Calculated properties

Calculations on Ni$_2$Si (Fm-3m, no. 225) with GGA-PBEsol yield an energy of formation of -0.43 eV/atom. Experimentally, Ni2Si (anti-PbCl2 type, low-temperature form, Pnma) has a formation enthalpy of -132 kJ/mol (298 K).

With GGA-PBE, we obtain for HoMn9Cd2 (P63/mmc) an energy of formation of 0.19 eV/atom.

With GGA-PBEsol, we obtain for ScGaO3 (Cm) an energy of formation of -2.69 eV/atom.

Calculations on GeNbCSn (P3m1, no. 156) with r2SCAN meta-GGA yield an energy of formation of 0.63 eV/atom.

With PBE+D3(BJ), we obtain for In2NBr (R3m) an energy of formation of -0.09 eV/atom.

With GGA-PBE, we obtain for V$_2$CoNiSi$_8$ (R3m, no. 160) an energy of formation of -0.26 eV/atom.

With optB88-vdW, we obtain for TaSbO$_5$ (I4mm, no. 107) an energy of formation of -1.87 eV/atom.

Calculations on Tb$_2$GdNi$_9$In$_6$ (P-62m, no. 189) with PBE+U yield an energy of formation of -0.30 eV/atom.

With WC, we obtain for Zr$_3$Ti$_3$WN$_7$ (Cm, no. 8) (remark: doubtful: it includes the strain energy of another functional's geometry) an energy of formation of -1.63 eV/atom.

With MACE-MPA-0 (machine-learned potential), we obtain for rock-salt TaC an energy of formation of -0.64 eV/atom. Experimentally, it has a formation enthalpy of -144.1 kJ/mol (compiled thermochemical value).

With r2SCAN meta-GGA, we obtain for In$_2$Ga$_2$P$_3$As (Cm, no. 8) (remark: doubtful: it includes the strain energy of another functional's geometry) an energy of formation of -0.42 eV/atom.

Calculations on Sn$_6$SiO$_8$ (P6$_3$mc, no. 186) with GGA-PBEsol (remark: doubtful: it includes the strain energy of another functional's geometry) yield an energy of formation of -1.59 eV/atom.

Calculations on orthorhombic ZnGeN$_2$ (Pna2$_1$, no. 33) with PET-MAD-S 1.6+D3(BJ) (machine-learned potential) yield an energy of formation of -0.42 eV/atom.

With DFT-LDA, we obtain for SnCdSSe (R3m) an energy of formation of -0.46 eV/atom.

Calculations on In$_2$ScGaO$_6$ (P-6m2, no. 187) with r2SCAN meta-GGA yield an energy of formation of -2.36 eV/atom.

Calculations on Zn3SeTe2 (P-3m1) with MS2 (remark: doubtful: it includes the strain energy of another functional's geometry) yield an energy of formation of -0.19 eV/atom.

With PET-MAD-S 1.6 (machine-learned potential), we obtain for HfC (P6$_3$/mmc, no. 194) (initial structure: wurtzite) an energy of formation of -0.88 eV/atom. As measured, HfC (Fm-3m) has a formation enthalpy of -208 kJ/mol (298 K).

With MACE-MPA-0 (machine-learned potential), we obtain for Na3PtO2 (P42/mnm) an energy of formation of -1.11 eV/atom.

Calculations on AgInTe2 (R3m) with r2SCAN meta-GGA (remark: doubtful: it includes the strain energy of another functional's geometry) yield an energy of formation of -0.31 eV/atom. Measurements on AgInTe2 (I-42d) find a formation enthalpy of -123 kJ/mol.

With GGA-PBE, we obtain for τ-MnAl an energy of formation of -0.28 eV/atom. When MnAl (phase not stated) is measured, the formation enthalpy is -43.4 kJ/mol.

Calculations on SrNi3Ge2 (P63/mmc) with GGA-PBE yield an energy of formation of -0.45 eV/atom.

Calculations on NbMoCo$_4$ (F-43m, no. 216) with SevenNet-0 (machine-learned potential) yield an energy of formation of -0.15 eV/atom.

Calculations on In$_4$P$_2$AsSb (Cm, no. 8) with PET-MAD-S 1.6 (machine-learned potential) yield an energy of formation of -0.30 eV/atom.

Calculations on SbO2 (Fm-3m) with PW91 yield an energy of formation of -0.93 eV/atom. When Sb2O4 (cervantite, Pna21) is measured, the formation enthalpy is -907.5 kJ/mol, or -1.568 eV/atom (298.15 K).

Calculations on Al$_2$PBi (R3m, no. 160) with GGA-PBEsol yield an energy of formation of -0.11 eV/atom.

Calculations on Zn2GaAl3O8 (Cm) with DFT-LDA (remark: doubtful: it includes the strain energy of another functional's geometry) yield an energy of formation of -2.55 eV/atom.

With SevenNet-0 (machine-learned potential), we obtain for LuTaO$_4$ (Pc, no. 7) an energy of formation of -3.30 eV/atom.

With r2SCAN meta-GGA, we obtain for MoSn$_3$S$_8$ (Pm, no. 6) (remark: doubtful: it includes the strain energy of another functional's geometry) an energy of formation of -0.48 eV/atom.

Calculations on YScN$_2$ (I4$_1$/amd, no. 141) with GGA-PBEsol yield an energy of formation of -1.93 eV/atom.

With GGA-PBE, we obtain for MoTi4V2N7 (R3m) an energy of formation of -1.27 eV/atom.

Calculations on DyMn$_8$As$_2$P$_3$ (Pmmn, no. 59) with GGA-PBE yield an energy of formation of -0.50 eV/atom.

Calculations on Sr$_3$Hg (Fm-3m, no. 225) with PBE+D3 yield an energy of formation of -0.06 eV/atom.